Computed values

## copper scandium oxide (Pna2₁)
DFT-r2SCAN results
theoretical lowest direct band-gap energy E_dir: 1.725 eV
measured: CuScO2 (3-layer polytype, R-3m): optical gap = 3.88 eV (powder, UV-vis absorption spectra)

## Na₂AlGaS₄ (I-4)
evGW@r2SCAN results
theoretical lowest direct band-gap energy E_dir: 5.575 eV

## Sc₂GaAlN₄ (I-4), +2.4% biaxial strain parallel to (001)
M11 results
theoretical lowest direct band-gap energy E_dir: 9.230 eV

## antifluorite magnesium silicide, +2% biaxial strain parallel to (111)
r2SCAN0 results
theoretical lowest direct band-gap energy E_dir: 3.225 eV
ΔE vs. the undeformed cell: 7.030 meV/atom
half-trace of the in-plane stress tensor (compression negative): 2.700 GPa
measured: unstrained Mg2Si (fluorite, Fm-3m): smallest direct gap = 2.1 eV (Γ15 to Γ1 transition, from optical spectra)

## GeBiTe3 (R-3), +4.5% uniaxial strain along [1-100]
DFT-r2SCAN results
theoretical lowest direct band-gap energy E_dir: 0.470 eV

## KAgC₂ (P4/mmm), -0.75% biaxial strain parallel to (110)
DFT-HSE06 results
theoretical lowest direct band-gap energy E_dir: 3.597 eV
ΔE vs. the undeformed cell: 1.377 meV/atom
half-trace of the in-plane stress tensor (compression negative): -1.213 GPa

## CaAgSeCl (R-3m), -1.5% biaxial strain in the (0001) plane
HSE06+D3 results
theoretical lowest direct band-gap energy E_dir: 2.613 eV
ΔE vs. the undeformed cell: 2.623 meV/atom
half-trace of the in-plane stress tensor (compression negative): -1.236 GPa

## AgInGeO₄ (I-4)
DFT-HSE06 results
theoretical lowest direct band-gap energy E_dir: 2.683 eV

## K₂BaTa₂O₇ (I4/mmm)
DFT-HSE06 results
theoretical lowest direct band-gap energy E_dir: 3.940 eV

## SrSnNb₂O₈ (C2/m)
DFT-HSE06 results
theoretical lowest direct band-gap energy E_dir: 5.935 eV

## Fe₄ZrSi₃ (P4/mmm)
DFT-HSE06 results
remark: doubtful
theoretical lowest direct band-gap energy E_dir: 0.620 eV

## LaTlO₃ (P6₃/mmc), at the lattice parameters of LaInO₃
r2SCANh results
theoretical lowest direct band-gap energy E_dir: 2.880 eV

## Zn₃CdSSe₂Te (P1), uniaxially strained by -0.8% along [001]
DFT-r2SCAN results
theoretical lowest direct band-gap energy E_dir: 1.521 eV

## Cs₂CaCdP₂ (P-4m2)
DFT-HSE06 results
theoretical lowest direct band-gap energy E_dir: 1.785 eV

## Rb₂I₂BrCl (Cm)
vdW-DF-cx results
theoretical lowest direct band-gap energy E_dir: 2.007 eV

## tin(IV) sulfide (P2₁/c)
TPSSh results
theoretical lowest direct band-gap energy E_dir: 2.611 eV
measured: SnS2 (CdI2 type, P-3m1): smallest direct gap = 2.88 eV (single crystal, forbidden direct transitions, optical absorption)

## Rb₂AgRhH₆ (P-3m1), -3% biaxial strain parallel to (0001)
DFT-r2SCAN results
theoretical lowest direct band-gap energy E_dir: 2.688 eV

## KAlSe2 (I4/mcm)
GW (G0W0@HSE06) results
theoretical lowest direct band-gap energy E_dir: 4.761 eV

## KNa₂P (Pmmn), -0.75% biaxial strain parallel to (001)
RS-DDH results
theoretical lowest direct band-gap energy E_dir: 1.081 eV

## Ba₂AuAs (Fm-3m)
vdW-DF2 results
theoretical lowest direct band-gap energy E_dir: 0.875 eV

## Lu₃ScS₈ (P1), at the lattice parameters of YLu₃S₈
DFT-HSE06 results
theoretical lowest direct band-gap energy E_dir: 3.001 eV

## MgZnCd₂Te₄ (Cm), +3% equibiaxial strain in (010), other strain components zero
DFT-HSE06 results
theoretical lowest direct band-gap energy E_dir: 1.642 eV

## TiSnO₄ (I4₁/amd)
DFT-r2SCAN results
theoretical lowest direct band-gap energy E_dir: 3.426 eV

## RbCuO (I4/mmm)
DFT-HSE06 results
theoretical lowest direct band-gap energy E_dir: 2.753 eV